First-principles data

HSE06 gives YBS₃ (C2/m, no. 12) ((001)-plane biaxial strain: +2.25%, cell clamped out of plane) a theoretical min. direct gap of 2.655 eV, a strain energy of 10.59 meV atom⁻¹ and an average in-plane stress (tensile positive) of 3.990 GPa.

LDA predicts that BeCu2SiS4 (I-42m) (+2% biaxial strain in the (100) plane) has a theoretical min. direct gap of 1.363 eV.

HSE06 predicts that SnZrSi₂O₇ (C2, no. 5) has a theoretical min. direct gap of 4.232 eV.

As measured, In5P2As3 (alloy, F-43m) has a band gap of 0.79 eV (film, 77 K, photoluminescence). PBE0+SOC predicts that In5P2As3 (R3m) has a theoretical min. direct gap of 1.151 eV.

HSE06 gives Pb₃CdTe₄ (Pmmm, no. 47) (+1% (001) biaxial strain) (remark: doubtful: the gap is so narrow that the bands may be crossed or inverted) a theoretical min. direct gap of 1.092 eV.

GW (G₀W₀@HSE06) predicts that Na₂CuAsS₄ (I4̄2m, no. 121) has a theoretical min. direct gap of 2.580 eV.

r2SCAN+D4 predicts that SrMg2P2O8 (P-3) has a theoretical min. direct gap of 5.582 eV.

In the lab, Sr3V2O8 (R-3m) shows an optical gap of 3.75 eV (powder, diffuse reflectance edge). LC-ωPBE predicts that palmierite-type strontium orthovanadate has a theoretical min. direct gap of 11.07 eV.

r2SCANh predicts that SiSSe (Cmmm, no. 65) has a theoretical min. direct gap of 3.060 eV.

Experimentally, PbCl2 (orthorhombic, Pnma) at ambient pressure has a band gap of 4.88 eV (298 K). HSE06 predicts that cotunnite (lead chloride) (under an applied pressure of 2 GPa) has a theoretical min. direct gap of 5.055 eV.

evGW0@r2SCAN gives LiAgGa₂S₄ (I4̄2m, no. 121) (-1.2% (001) biaxial strain) a theoretical min. direct gap of 3.122 eV.

HSE06 predicts that InSc₂N₃ (I4̄m2, no. 119) (lattice parameters set to InGa₂N₃ values) has a theoretical min. direct gap of 3.509 eV.

HSE06 gives K₂CaIBr₃ (Cm, no. 8) (under uniaxial strain of +1% in the [010] direction) a theoretical min. direct gap of 4.671 eV.

PBEsol predicts that BaCa3Te4 (P4/mmm) has a theoretical min. direct gap of 1.305 eV.

r2SCAN+D3(BJ) gives LuCuO₂ (P6₃/mmc, no. 194) a theoretical min. direct gap of 2.929 eV.

In the lab, LaLuO3 (Pnma) shows an optical gap of 5.6 eV (at an unstated temperature, on a single crystal). ωB97X predicts that perovskite lanthanum lutetium oxide has a theoretical min. direct gap of 11.41 eV.